Computed values

Crystal  Symmetry  Functional  Cell volume per atom [Å3/atom]  expt.
ThV2O6  #12  r²SCAN  12.2  -
YCuSe2  #12  HSE  23.5  -
Rb2TlInH4  Amm2  HSE  24.4  -
Sr4Bi2O  #139  GGA-PBE  32.2  -
rhombohedral cesium germanium trichloride  #160  HSEsol  34.5  -
Sr2CuFeO3S  P4/nmm  r²SCAN  14.8  -
MgInAlTe4  #82  HSEsol  32.8  -
Co3Fe2F15  #1  r2SCAN+U  13.9  -
RbLi2Br3  #36  r²SCAN  31.3  -
aluminum metaborate (AlB3O6)  #1  r²SCAN  8.3  -
PdPtZn2Sb2  P-4m2  r²SCAN  19.0  -
KMgP  P-43m  HSEsol  25.3  -
silver selenide (Ag2Se)  #84  r²SCAN  24.6  Ag2Se (P212121): volume = 19.86 Å³/atom (290 K, diffraction)
FePtSb  #216  r²SCAN  19.4  -
Sr2MnGeO6  #225  r²SCAN  11.0  -
NbPS  Immm  GGA-PBE  16.4  volume = 16.08 Å³/atom (diffraction)